Computed values

formula  space group  case  experiment  method  remark  result
α-quartz SiO2  P3221  +2% biaxial strain in the (0001) plane  unstrained SiO2 (P42/mnm): optical gap = 8.75 eV (single crystal, 290 K, optical absorption threshold)  HSE06@PBE  -  calculated smallest direct gap 7.878 eV
willemite-II Si$_3$N$_4$  I-43d  -0.5% isotropic strain within the (111) plane  -  GFN1-xTB (tight binding)  doubtful  hole mass (harmonic mean over directions) 2.230 m_e
tetragonal RbKBrI  P4/mmm  +3.6% isotropic strain within the (001) plane  -  PBE+D3  -  calculated smallest direct gap 3.753 eV
AuCuMg2Si2  F222  -  -  PBEsol  -  density 6.221 g/cm³; mean distance to the nearest neighbour 2.624 Å; lattice constant a 5.270 Å; lattice constant b 7.968 Å; lattice constant c 9.287 Å; mean distance from the Mg site to its 13 nearest neighbours 2.941 Å
trigonal Sn$_2$GePb  P3m1  -  -  PET-OMAD-S (machine-learned potential)  -  lowest optical phonon at the zone centre (negative if imaginary) 19.94 cm⁻¹
hexagonal BiTeCl  P6$_3$mc  +2% biaxial strain in (0001), no Poisson relaxation  -  PBE+D3(BJ)  -  energy relative to the unstrained cell 5.149 meV/atom; mean in-plane stress, positive in tension 1.286 GPa
RhCd2  P4/mmm  +0.8% biaxial strain in the (001) plane  -  r²SCAN  -  density of states within about 0.2 eV of the Fermi level 0.348 states/eV per atom; mean Fermi velocity 7.676 10⁵ m/s
HfTiO4  I-4m2  at 5 GPa  -  PBE  -  volume 12.6 Å³/atom
hexagonal Ti$_3$ReTe$_8$  P-6m2  P = 0.5 GPa  -  vdW-DF  -  calculated band gap 0.00 eV
Sn5Ga3  C2/m  on the lattice of In5Ga3  -  PBEsol  -  density of states at the Fermi level 0.486 states/eV per atom
monoclinic HfO$_2$  C2/m  +1.6% isotropic strain within the (100) plane  unstrained HfO2 (phase not stated): band gap = 5.8 eV (approximate value)  GLLB-SC  -  calculated band gap 7.91 eV
trigonal SnNbMoSe$_6$  P3m1  P = 4 GPa  -  rev-vdW-DF2  -  volume 20.9 Å³/atom